First-principles data

Compound, Symmetry, Case, Theory, Remark, Result, lab value
HeZr8C4, R-3m, -, r²SCAN, -, cell volume per atom 16.4 Å³ per atom, -
Mg dopant in Al14Ga22N36, -, -, VASP (PBE+U), -, defect level above the VBM 0.4326 eV; log₁₀ C_p -4.69 cm³/s; emission energy 3.22 eV; radiative C_n 0.592 10⁻¹³ cm³/s, -
(110) AlSb surface, -, -, "HSE06, with the vacuum from r2SCAN+rVV10", -, HSE06 depth of the valence band maximum below the vacuum level 5.17 eV; electron affinity χ calculated with HSE06 3.46 eV, "ionisation energy = 5.15 eV (single crystal, (110) face, photoelectric threshold), electron affinity = 3.65 eV (single crystal, (110) face, photoelectric threshold minus gap)"
Ni (100) twist boundary (Σ = 5) containing both Si and Ta solutes, -, -, our DFT code (PBE), -, grain boundary energy 0.553 J/m^2; grain-boundary segregation energy E_seg -0.534 eV per solute; embrittlement energy -0.116 eV per solute, -
"SnS with 10% SnSe, doped with 10^18.55 cm⁻³ Tl, grown at 400 °C with anion share 1 and 10^−1.5 bar of hydrogen, annealed at 400 °C", -, -, our DFT code (r2SCAN), "hydrogen from H2 or its compound with the anion, whichever gives it the lower chemical potential; in holes, at the solubility limit", log₁₀ of the upper limit on doping in cm⁻³ 20.22, -
BaPdSb, P63/mmc, -, r²SCAN, -, net magnetic moment μ 0.00 μB per atom, -
Hf2MnInBi2, P4/mmm, -, r²SCAN, the magnetic order is undecided, largest atomic magnetic moment 3.47 Bohr magnetons; μ_0M 0.00 T; absolute DOS spin polarization at E_F 0.0 %; FM stabilisation energy against the most favourable competing order -0.4 meV per magnetic atom, -
NaAlH4, I41/a, -, HSE06, -, calculated direct gap E_g^dir 5.97 eV, -
Sr3Be4N4Te, I4/mcm, -, "r2SCAN, of the electrons alone, at long wavelengths", -, refractive index 2.316; Δn 0.011, -
NaCl, -, -, r²SCAN, -, cell volume per atom 22.0 Å³ per atom, "volume = 22.43 Å³/atom (298 K, diffraction)"
FeSi-type OsSi, P213, -, r²SCAN, -, elastic shear modulus 88 GPa; Young's modulus E 233 GPa, -
LaThN2, P63/mmc, -, r²SCAN, -, enthalpy of formation -1.67 eV atom⁻¹, -
NiPtAl2, Fm-3m, -, GGA-PBE, -, density 9.46 g/cm^3; decomposition energy (negative if stable) 36 meV per atom; E_coh 5.10 eV atom⁻¹; total DOS at the Fermi energy 0.39 per eV per atom, -
KTa(BO3)2, R-3, -, "r2SCAN+U, scaled to measurement", -, r2SCAN+U photon energy of the ²E_g → ⁴A_2g line of tetravalent manganese 1.85 eV, -
rhodium (111) held at 250 °C under a pressure of 100 Pa, -, -, VASP (RPBE), -, minimum exchange energy with the second layer 0.00 eV; activation energy for O + H 1.26 eV; activation energy for OH + H 0.92 eV; log10(time to clean [s]) -0.31, -
"WS2, doped with 10^18.15 cm⁻³ Nb, grown at 575 °C with anion share 0.7", -, -, HSE06 with charged-cell correction, -, acceptor level measured from the valence-band edge 0.177 eV, -
(100) Ba2GaSbO6 surface, Fm-3m, against: water, "HSE06, with the vacuum from r2SCAN+rVV10", -, HSE06 depth of the valence band maximum below the vacuum level 5.81 eV; electron affinity χ calculated with HSE06 3.55 eV, -
CuTcO4, P-43m, -, r2SCAN+rVV10, -, density 4.93 g/cm^3; E_coh 4.97 eV atom⁻¹, -
"magnesium-doped AlAs (dopant concentration 1.2×10¹⁶/cm³, strain +0.44%)", -, -, VASP (PBEsol), the next with an even envelope, energy gap to the next level 17.6 meV, -
KTa2AsS2, P63/mmc, -, r2SCAN+rVV10, -, calculated bandgap 0.00 eV, -
(0001) PdGe2Te3Se surface, R-3m, -, r²SCAN, -, E_vac − E_F 5.48 eV, -
"4H-SiC, doped with 10^20.2 cm⁻³ Al, grown at 2100 °C with anion share 1", -, -, VASP (PBEsol with hybrid band edges), -, common logarithm of the number of holes per cubic centimeter 17.81; supersaturation in energy terms -0.0284 eV, -
Sc2BC2, I4/mmm, -, r²SCAN, -, cell volume per atom 11.8 Å³ per atom, -
(10-10) Rh6InGe4 surface, P-6m2, -, "learned potential, on a structure that it relaxed and DFT didn't", -, E_ads(N) (MLIP relaxation and energy) 1.16 eV; E_ads(O) (MLIP relaxation and energy) 1.03 eV; E_ads(N) − E_ads(O) (MLIP relaxation and energies) 0.14 eV, -
gamma-Zn3(PO4)2, -, -, HSE06, -, calculated direct gap E_g^dir 5.78 eV, -
Hg2SO4, P2/c, -, HSE06+D3, -, calculated bandgap 3.35 eV, -
"900 °C-grown Ge_(1−x)Si_x:Ga (x = 10%, Ga concentration 10^18.7 cm⁻³)", -, -, VASP (PBEsol), "in holes, at the solubility limit", log₁₀ of the upper limit on doping in cm⁻³ 20.93, -
Gd2CuAuPb2, P3m1, -, r²SCAN, -, enthalpy of formation -0.59 eV atom⁻¹, -
(10-11) CaZnSi surface, P-6m2, -, r²SCAN, -, surface energy per unit area 1.02 J/m^2, -
CsLi2(NH2)3, Cmcm, -, r2SCAN+rVV10, -, calculated bandgap 2.78 eV, -
"GaAs incorporating 20% GaP and 10^18.9 magnesium atoms per cm³, grown at 1000 °C with anion share 0.8 under a hydrogen pressure of 10^−2 bar and subsequently heat-treated at 500 °C", -, -, our DFT code (r2SCAN), -, common logarithm of the number of holes per cubic centimeter 18.90; log₁₀ of the solute saturation concentration in cm⁻³ 19.88; supersaturation in energy terms -0.469 eV, -
"Ir3Au/Ru(0001) at −1% strain, 130 °C, 10000 Pa", -, -, VASP (RPBE), counted from water less hydrogen, ΔE_O 1.05 eV, -